DFT results

1. HfTa2CN2 (I4mm): optB88-vdW cell volume per atom 11.3 Å³ per atom
2. ScGe2NbO8 (I-4m2): r2SCAN cell volume per atom 11.2 Å³ per atom
3. InGaAs2 (Cm): r2SCAN+rVV10 cell volume per atom 25.2 Å³ per atom
4. AlGa2P2Sb (Cm): PET-OMAD-S (machine-learned potential) cell volume per atom 22.6 Å³ per atom
5. zinc-blende SiGe, +0.75% [110] uniaxial strain: mBEEF cell volume per atom 21.2 Å³ per atom
6. Ru2PtNi intermetallic (Cmmm), under biaxial strain of +1.6% in the (100) plane: MACE-MPA-0 (machine-learned potential) cell volume per atom 14.0 Å³ per atom
7. GdCuOSe (P4/nmm): PBEsol cell volume per atom 16.1 Å³ per atom
8. Bi2Se2Te (R3m): rev-vdW-DF2 cell volume per atom 30.7 Å³ per atom; vs experiment: Bi2Se2Te (R-3m): volume 29.43 Å³/atom (diffraction)
9. LaAgOSe (P4/nmm): PBEsol cell volume per atom 19.1 Å³ per atom
10. Sc3Ru2Ni intermetallic (P4/mmm): r2SCAN cell volume per atom 16.1 Å³ per atom
11. lanthanum lead oxide LaPbO (P4/nmm): r2SCAN cell volume per atom 24.3 Å³ per atom
12. NbV3Pd8 intermetallic (C2/m): PET-OMat-S (machine-learned potential) cell volume per atom 14.8 Å³ per atom